DFT results

According to HSE06@PBE, a (11-20)-oriented AgLaO2 surface (R-3m) (thickness t = 7.7 Å) has a theoretical bandgap of 3.88 eV. According to PBE0@PBE, Ge3Si3N8 (Pm) has a theoretical bandgap of 5.30 eV. At the HSE06 level, HfZrTi2O8 (Amm2) shows a theoretical bandgap of 3.95 eV. At the HSE06 level, CaRuO3 (calcium ruthenium trioxide) (I4/mcm) shows a theoretical bandgap of 0.00 eV. When CaRuO3 (Pnma) is measured, the band gap is 0 eV (a metal, no gap). According to SCAN, W2MoSi6 (C222) has a theoretical bandgap of 0.17 eV. According to r2SCAN, a (0001)-oriented AlCoW surface (P3_112) (thickness t = 4.3 Å) has a theoretical bandgap of 0.00 eV. At the r2SCAN level, Ca6N2BiSb (Fm-3m) shows a theoretical bandgap of 0.74 eV. At the HSE06@PBE level, ZnCdMgTe3 (P6_3mc) shows a theoretical bandgap of 1.80 eV. At the LDA level, NbWCN (Cm) shows a theoretical bandgap of 0.00 eV. According to PW91, GeSi5N8 (Pm) has a theoretical bandgap of 4.10 eV. At the r2SCAN level, the (110) surface of chalcopyrite AgGaS2 (I-42d) (4.1 Å film) shows a theoretical bandgap of 2.91 eV. As measured, bulk AgGaS2 (I-42d) has a band gap of 2.7 eV (77 K, photoluminescence excitation). According to MS2, a (101)-oriented tetragonal stannous fluoride surface (thickness t = 8.6 Å) has a theoretical bandgap of 3.45 eV. At the r2SCAN level, InGaAl3Sb5 (Cm) shows a theoretical bandgap of 1.05 eV. At the PBE+D4 level, zinc-blende ZnSe shows a theoretical bandgap of 1.37 eV. Experiment gives ZnSe (F-43m) a band gap of 2.8 eV (bulk). At the PBE level, NiCoGeSi (Pmn2_1) shows a theoretical bandgap of 0.00 eV. According to r²SCAN+rVV10, a (11-20)-oriented WC-type tungsten mononitride surface (thickness t = 5.7 Å) has a theoretical bandgap of 0.00 eV.